Formula; Space group; Case; Method; Remark; Result; expt.
MoNbSi; P6̄2m, no. 189; -; DFT-PBEsol; -; formation enthalpy -0.60 eV per atom; -
CSi₁₃; R3m, no. 160; -; DFT (r2SCAN); -; formation enthalpy 0.14 eV per atom; -
GaRbC₂O₆; R3̄, no. 148; -; DFT-PBEsol; -; incompressibility 61 GPa; -
SnKS₃; P1̄, no. 2; -; WC; -; formation enthalpy -0.77 eV per atom; -
Al4P2AsSb; Amm2; +0.75% biaxial strain in the (001) plane; DFT (r2SCAN); -; "longest P–X distance (X = first-shell neighbor) 2.451 Å; strain component in the direction normal to (001) -0.724 %"; -
Ti₂ScNaO₆; R3, no. 146; -; DFT-PBEsol; -; ε_s 34.4; -
wurtzite GaP; -; pressurized to 1.5 GPa; RS-DDH; -; computed band gap 2.14 eV; GaP (wurtzite, P63mc): band gap 2.13 eV (nanostructure, 4 K)
Zn2Ga; P-3m1; -; hybrid DFT (HSE06); -; computed band gap 0.00 eV; -
Hf3SSe4Te; P3m1; -; HSE06+D3(BJ); -; formation enthalpy -1.49 eV per atom; -
Al2TiO5; Cmcm; on the lattice of Sc2TiO5; hybrid DFT (HSE06); -; computed minimum direct band gap 4.468 eV; -
PtIr₃Mo₄; Fmm2, no. 42; -; PBEsol+DMFT; -; computed band gap 0.00 eV; -
TlRb₃Cl₄; I4/mmm, no. 139; -; PET-OMat-S (machine-learned potential); -; formation enthalpy -1.86 eV per atom; -
TlRuBa₂O₆; Fm3̄m, no. 225; -; hybrid DFT (HSE06); not the ground state; softest optical mode frequency at q = 0 (negative if unstable) -89.30 cm-1; -
Pb₃GeSn₂; P3m1, no. 156; -; MVS; -; average DOS within approximately ±0.2 eV of the Fermi level 0.084 states/eV per atom; -
VAu₃Te₄; P4̄3m, no. 215; -; hybrid DFT (HSE06); doubtful: it includes the strain energy of another functional's geometry; formation enthalpy -0.24 eV per atom; -
AlAu₂La; R3̄m, no. 166; -; PET-OMat-S (machine-learned potential); doubtful: it relaxed to a cell whose proportions differ from the given one's by over 8%; softest optical mode frequency at q = 0 (negative if unstable) 72.84 cm-1; -